According to r2SCAN+rVV10, with independent particles, SiTe (R3m) (gap: HSE06, wavelength: 248, period: 100, width: 30, height: 150) has a thin-film refractive index (n) at λ = 248 nm of 1.35 and an extinction coefficient k of the film at 248 nm of 1.97.

According to r2SCAN+rVV10, Ag₂HgSnTe₃S (Cm) has a shear elastic modulus of 13 GPa and a Young's modulus of 34 GPa.

According to HSEsol, InAsS (P21/m) has a cell volume per atom of 21 Å³ per atom.

At the r2SCAN+rVV10 level, Dy₂GeBr₂ (P3̄m1) shows a highest AO figure of merit for longitudinal acoustic waves of 3963.63 10⁻¹⁵ s³/kg, a Brillouin figure (n⁷p²/ρv)_max of 22345 10⁻⁹ m² s/kg, a mean refractive index change per unit pressure of 142.09 10⁻³ per GPa and a stress-optical constant C_max of 206.91 per TPa.

According to the Bethe-Salpeter equation for an X-ray absorption spectrum (on r2SCAN's bands), ZrW₂O₈ (C2/c) (remark: at one of O's 4 sites) has a BSE-calculated cross-section σ at the first peak of the oxygen K-edge NEXAFS spectrum of 1.29 Mb.

According to a model fitted to full electron-phonon transport (PBEsol, on bands fitted to HSE06's), RbNbO3 (P4mm) has a peak directionally averaged thermoelectric power factor for electrons, predicted by a model fit to full matrix elements of 4.1 μW/(cm K²).

According to r2SCAN, K₂Mg₂O₃ (P2₁/c) has a crystal density of 2.77 g/cm^3, a formation energy with respect to competing phases of 23 meV atom⁻¹ and a cohesive energy of the solid of 4.13 eV/atom.

At the r2SCAN with the gap of HSE06, with independent particles level, delafossite CuGaO₂ (R3̄m) shows an extinction coefficient k of the film at 193 nm of 1.37 and a thin-film refractive index (n) at λ = 193 nm of 1.52.

According to r2SCAN, 9R-BaGeO3 (R-3m) has a lattice thermal conductivity along the a axis at room temperature from the Boltzmann transport equation with r2SCAN of 5.06 W/m-K, a lattice thermal conductivity along the b axis at room temperature (BTE, r2SCAN) of 5.06 W/m-K, a c-axis κ_lat at room temperature from first-principles Boltzmann transport (r²SCAN) of 5.20 W/m-K, a Λ50 at room temperature (phonon BTE, r2SCAN) of 31.2 nm, a r2SCAN-BTE orientationally averaged lattice thermal conductivity at room temperature in the isotopically pure limit of 5.15 W/m-K and a r2SCAN BTE 4ph share of heat-carrying phonon scattering at room temperature of 6.1 %.

According to r2SCANh, MgHg₂Te₃ (Imm2) has a ΔEf of -0.5 eV/atom.

According to r2SCAN, Sc4GaS3 (I4/mmm) has a ratio of the second-largest to the largest principal plasma energy of 1, a total solar absorptance of a smooth, flat surface of 52 %, a visible light transmission (VLT) at 200 nm film thickness of 0.00 %, a plasmonic FOM (−Re ε/Im ε) at 555 nm of 0.00, a R(555 nm) of 43 % and an absolute reflectance anisotropy between polarizations at 555 nm of 6 points.

According to r2SCAN, C15 LaNi₂ has a magnetic moment per atom of 0.0 μB per atom.

At the r2SCAN level, wurtz-stannite Ag₂CdSiS₄ shows a magnetic moment per atom of 0.0 μB per atom.

According to HSE06, on the structure from r2SCAN+rVV10, of the electrons alone, at long wavelengths, ZnAlON (P3m1) has a Δn (HSE06) of 0.040 and a refractive index n (HSE06) of 1.976.

At the HSE06 level, wurtzite-stannite Li₂CdGeS₄ shows a theoretical band gap of 3.5 eV. In the lab, it shows a band gap of 3.15 eV.

At the HSE06 level, orthorhombic perovskite BaCeO₃ (Pnma) shows a theoretical direct band gap of 4.18 eV, a crystal density of 6.39 g/cm^3 and a formation energy with respect to competing phases of -39 meV atom⁻¹. In the lab, it shows a band gap of 3.2 eV (perovskite) and a density of 6.355 g/cm³ (perovskite type, X-ray cell volume).

According to Boltzmann equation in r2SCAN, AgCuInGaTe₄ (I4̄) has a proportion of κL due to wave-like phonon tunnelling at room temperature (Boltzmann equation, r2SCAN) of 2.31 %, a lattice thermal conductivity anisotropy κ_max/κ_min at room temperature (r2SCAN) of 1.07, a lattice thermal conductivity along the least conductive direction at room temperature (r2SCAN) of 3.47 W/m-K, a mean phonon Γ/ω (r2SCAN, 300 K) of 2.1 % and an average lattice thermal conductivity at room temperature from the Boltzmann transport equation with r2SCAN of 3.64 W/m-K.

At the r2SCAN+rVV10 level, stannite Cu₂CdSiTe₄ shows a frequency increase Δω of the highest Raman mode on a linear contraction of 1% of 13.4 cm-1.

At the Boltzmann equation in r2SCAN+U level, MnSn₂O₆ (P4₂/mnm) (remark: without scattering by spins) shows a κ_lat anisotropy (most conductive over least conductive direction) at room temperature calculated with r2SCAN+U of 1.19, a lowest directional κL at room temperature (r²SCAN+U) of 27.62 W/m-K and a r2SCAN+U BTE lattice thermal conductivity κ_lat at room temperature, averaged over x, y and z of 29.40 W/m-K.

According to Boltzmann equation in r2SCAN, SrAs₂O₆ (P6₃/mcm) has a proportion of κL due to wave-like phonon tunnelling at room temperature (Boltzmann equation, r2SCAN) of 2.36 %, a ratio of largest to smallest principal lattice thermal conductivity at room temperature from the phonon Boltzmann equation at the r²SCAN level of 2.30, a r2SCAN BTE phonon thermal conductivity κph in the direction of poorest heat conduction at room temperature of 8.18 W/m-K, a mean phonon Γ/ω at room temperature (r2SCAN BTE) of 0.91 % and an isotropic average of the lattice thermal conductivity at room temperature at the r2SCAN level of 15.29 W/m-K.

At the HSE06 level, TiSn₂O₆ (P4₂/mnm) shows a theoretical band gap of 3.6 eV.

According to r2SCAN, pyrochlore Dy₂Pt₂O₇ has a phonon thermal conductivity κph in the direction where it is highest, from the Boltzmann equation with r2SCAN at room temperature of 17.06 W/m-K.

At the r2SCAN level, Ca3TaN3 (Cmcm) shows a ΔEf of -1.3 eV/atom.

According to PBEsol, Y₅Ni₂Sb (I4/mcm) has a crystal density of 6.03 g/cm^3, a formation energy with respect to competing phases of 10 meV atom⁻¹ and a density of states at the Fermi level of 0.87 per eV per atom.